DFT results

Q: What does HSE06@PBE give for defect chalcopyrite CdGa2S4 (-3% axial strain in the [100] direction)?
A: The calculated E_g is 3.10 eV.
In the lab, unstrained CdGa2S4 (defect chalcopyrite, I-4) shows a band gap of 3.44 eV (298 K).

Q: What does PBE give for Ta2Ru3Co3 in Pmmm, orthorhombic (+4.5% shear deformation between [010] and [100])?
A: The calculated E_g is 0.00 eV.

Q: What does PBE give for GeHfCSn in R3m, rhombohedral (3 GPa)?
A: The calculated E_g is 0.00 eV.

Task: estimate the PW91 result for CdZnSi2O6 in R3, rhombohedral.
Answer: calculated E_g 3.03 eV

Q: What does MS2 give for a sheet of CdPbO2 (biaxial in-plane strain ε = -1%)?
A: The calculated E_g is 1.50 eV.

Task: estimate the PBE0@PBE result for zinc-blende SiGe (biaxially strained by +1.6% in the (110) plane).
Answer: calculated E_g 1.56 eV
As measured, Si0.5Ge0.5 (alloy, amorphous) has an optical gap of 1.45 eV (film, hydrogenated a-Si,Ge:H, about 50 at.% Ge, glow discharge, Tauc plot).

Q: What does HSE06 give for PbSnSe2 in R-3m, rhombohedral?
A: The calculated E_g is 0.35 eV.

Q: What does revPBE give for lonsdaleite Si?
A: The calculated E_g is 0.51 eV.
Experiment gives it a band gap of 1.2 eV (4-layer polytype, optical transmission).

Task: estimate the PBEsol result for BaSrTi2O6 in Amm2, orthorhombic.
Answer: calculated E_g 1.96 eV
When Ba0.5Sr0.5TiO3 (alloy, Pm-3m) is measured, the optical gap is 3.2 eV (film, spin-coated at 8000 rpm on Si(100), annealed 850 C, reflectance Tauc plot).

Task: estimate the PBE+D3(BJ)+U result for RbCd2AsS in I-4m2, tetragonal.
Answer: calculated E_g 0.00 eV

Q: What does HSE06@PBE give for Ru4Ge3Si in R3, rhombohedral (biaxially strained by -2% in the (0001) plane) (remark: doubtful: the k-points may have missed a band edge, or a crossing of bands)?
A: The calculated E_g is 0.24 eV.

Q: What does HSEsol give for B2NAs in P-4m2?
A: The calculated E_g is 0.65 eV.

Q: What does SCAN give for K2Be2AsP in P-6m2, hexagonal?
A: The calculated E_g is 1.15 eV.

Task: estimate the PBE+SOC result for a sheet of NiTa2S4 (on the lattice of LiTa2S4).
Answer: calculated E_g 0.00 eV

Task: estimate the HSEsol result for Gd3CeO4 in Amm2, orthorhombic (15 GPa).
Answer: calculated E_g 0.00 eV

Q: What does B3LYP give for LaCuS2 in P21/c (at 4 GPa)?
A: The calculated E_g is 2.64 eV.

Q: What does GW (G0W0@PBE) give for Hf2PtNiGe2 in P-4m2 (+2% biaxial strain in the (001) plane, other dimensions held)?
A: The calculated E_g is 0.75 eV.

Q: What does HSE06@PBE give for KLiNb2O6 in R3m, rhombohedral (biaxially strained by -1.6% in the (0001) plane)?
A: The calculated E_g is 3.93 eV.

Task: estimate the HSE06 result for TiZrS4 in P-3m1, trigonal (same cell size and shape as HfZrS4).
Answer: calculated E_g 1.15 eV

Q: What does r2SCAN give for CdCl2 in R-3m, rhombohedral (-2% axial strain in the [11-20] direction)?
A: The calculated E_g is 3.92 eV.
Measurements on unstrained CdCl2 (R-3m) find a band gap of 6.4 eV (single crystal, near-normal-incidence reflectance).

Q: What does HSE06 give for MgCd2ZnO4 in P3m1, trigonal (biaxially strained by +2.4% in the (10-10) plane) (remark: doubtful: the step to a band edge, which was taken from another method's bands, may not hold here)?
A: The calculated E_g is 1.41 eV.

Task: estimate the GW (G0W0@PBE) result for GaAlN2 in P3m1, trigonal (-2.25% axial strain in the [11-20] direction).
Answer: calculated E_g 4.41 eV

Q: What does r2SCAN0 give for BaSrHf2O6 in Fm-3m, cubic?
A: The calculated E_g is 6.21 eV.

Task: estimate the r2SCAN+SOC result for NbW2SiGe5 in Cm, monoclinic.
Answer: calculated E_g 0.00 eV